{"formula": "ZnSiTe3", "case": "2D sheet", "xc": "revPBE", "remark": "doubtful", "work function [eV]": 4.58}
{"formula": "Mn2HfSr3O9", "sg": "P4mm, #99", "xc": "PET-OMat-S (machine-learned potential)", "remark": "without LO-TO splitting", "highest zone-center phonon frequency [cm-1]": 698}
{"formula": "Cs2Se", "sg": "Pnma, #62", "case": "started as P21/c", "xc": "r²SCAN", "calculated smallest direct gap [eV]": 2.418}
{"formula": "InLiSe2", "sg": "Pna21, #33", "case": "-1% biaxial strain in the (010) plane", "xc": "PBEsol", "lattice constant a [Å]": 7.151, "lattice constant b [Å]": 8.516, "lattice constant c [Å]": 6.749, "density [g/cm³]": 4.521, "mean distance to the nearest neighbour [Å]": 2.531, "shortest distance from In to its first shell of neighbours [Å]": 2.582, "observed": "InLiSe2 (Pna21): a = 7.195 Å (powder X-ray diffraction, on the paper's own axes); unstrained InLiSe2 (orthorhombic, Pna21): density 4.47 g/cm³"}
{"formula": "Sc3Ga2AlN6", "sg": "Cm", "case": "at 4 GPa", "xc": "r2SCAN+D3(BJ)", "hole mass (harmonic mean over directions) [m_e]": 0.616}
{"formula": "WMoS4", "case": "sheet, -1% uniaxial strain along a shortest lattice vector", "xc": "HSE06@PBE", "electron affinity [eV]": 3.56}
{"formula": "wurtzite InAs", "xc": "AM05", "volume [Å³/atom]": 28.9, "observed": "InAs (F-43m): volume 27.79 Å³/atom (diffraction)"}
{"formula": "GaAlN2", "sg": "P3m1", "case": "+0.5% biaxial strain in the (10-10) plane", "xc": "PBEsol", "volume [Å³/atom]": 11.0}
{"formula": "Si2CGe", "sg": "P3m1, #156", "case": "+0.8% biaxial strain in the (11-20) plane", "xc": "PBE", "density of states within about 0.2 eV of the Fermi level [states/eV per atom]": 0.186}
{"formula": "Co3Pd3FeMn", "sg": "P2/m, #10", "xc": "LDA", "density of states within about 0.2 eV of the Fermi level [states/eV per atom]": 1.091, "spin polarisation near the Fermi level [%]": -35.88, "largest spin moment on one atom [μB]": 3.168}
{"formula": "CoRu2", "sg": "C2/c, #15", "case": "on the lattice of Ru2Rh", "xc": "optB88-vdW", "net magnetic moment [μB/atom]": 0.37}
{"formula": "thortveitite (Sc2Si2O7)", "sg": "C2/m, #12", "case": "-2% biaxial strain in the (001) plane", "xc": "PBE", "energy relative to the unstrained cell [meV/atom]": 7.268, "mean in-plane stress, positive in tension [GPa]": -4.782}
{"formula": "PbAg2GeTe4", "sg": "Ama2, #40", "xc": "MACE-MPA-0 (machine-learned potential)", "remark": "without LO-TO splitting", "highest zone-center phonon frequency [cm-1]": 197}
{"formula": "Mg2Sn2As3", "sg": "R3m", "case": "-2% biaxial strain in the (10-10) plane", "xc": "PBEsol", "density of states within about 0.2 eV of the Fermi level [states/eV per atom]": 0.316}
{"formula": "MnS", "sg": "R-3m, #166", "xc": "r²SCAN", "elastic constant C44 [GPa]": 45.99, "largest spin moment on one atom [μB]": 4.344, "Poisson's ratio (Hill average)": 0.261, "longitudinal speed of sound in a polycrystal [km/s]": 5.891, "transverse speed of sound in a polycrystal [km/s]": 3.349, "elastic Debye temperature [K]": 429.1, "observed": "MnS (NaCl type, Fm-3m): Debye temperature 419 K (from elastic constants); MnS (α, Fm-3m): ordered moment 5 μB (for Mn, 4.2 K)"}
{"formula": "ordered PbS0.5Se0.5", "sg": "P4/mmm, #123", "xc": "PET-MAD-S 1.6 (machine-learned potential)", "energy relative to the R-3m order [meV/atom]": 7.098}